Within r2SCAN+D3(BJ), AlPGeS [#156] (with the lattice vectors of AlPSiS) is found to have an electron effective mass m* of 0.47 m₀.
Ru<sub>2</sub>MoNiAl<sub>4</sub> [#99] was studied in DFT-PBEsol, where its elastic constant C<sub>33</sub> equals 277.8 GPa, its elastic constant C<sub>44</sub> equals 126.4 GPa, its ν<sub>H</sub> equals 0.305, its polycrystalline P-wave velocity equals 6.559 km/s, its polycrystalline transverse sound velocity equals 3.476 km/s and its Debye temperature from elastic constants equals 488.5 K.
LiGe<sub>2</sub> [#166] was studied in PET-OMat-S (machine-learned potential), where its bulk elastic modulus equals 29 GPa.
ordered CdS<sub>0.6</sub>Te<sub>0.4</sub> [#44] was studied in DFT-r2SCAN, where its mean atomic volume equals 29.0 Å^3/atom.
Within DFT-r2SCAN, dysprosium sesquioxide [#164] is found to have a mean atomic volume of 13.6 Å^3/atom. Experimentally, Dy2O3 (Ia-3) has a volume of 15.01 Å³/atom (diffraction).
Within DFT-PBEsol, NiAg<sub>2</sub>Cu<sub>4</sub> [#160] is found to have an a-axis lattice constant of 2.649 Å, a c lattice constant of 44.40 Å, a calculated density of 9.758 g/cc and a mean distance to the closest neighbouring atom of 2.530 Å.
Within optPBE-vdW, Cu<sub>4</sub>Rh [#87] is found to have a density of states within about 0.2 eV of the Fermi energy of 0.480 states/eV per atom.
Within LAK, NiIrSn8 [C222] (remark: doubtful) is found to have a density of states within about 0.2 eV of the Fermi energy of 0.314 states/eV per atom.
Within Stillinger-Weber (force field), ordered Cd<sub>0.75</sub>Hg<sub>0.25</sub>Te [#160] is found to have a mean atomic volume of 33.9 Å^3/atom.
Pb<sub>2</sub>HgSSe<sub>2</sub> [#36] was studied in DFT-r2SCAN (remark: doubtful), where its m<sub>h</sub>* (harmonic average over directions) equals 0.396 m₀.
antiperovskite Sr<sub>3</sub>SnO was studied in DFT-r2SCAN, where its mean atomic volume equals 27.3 Å^3/atom.
Fe<sub>3</sub>PbTe<sub>2</sub> [#194] (with the lattice vectors of Fe<sub>3</sub>GeTe<sub>2</sub>) was studied in rVV10 (remark: doubtful: a control may not isolate what it is meant to, or may not be quite as described), where its shear modulus (VRH average) equals 20.04 GPa, its Young's modulus (Voigt–Reuss–Hill average) equals 55.32 GPa and its elastic constant C<sub>44</sub> equals 9.38 GPa.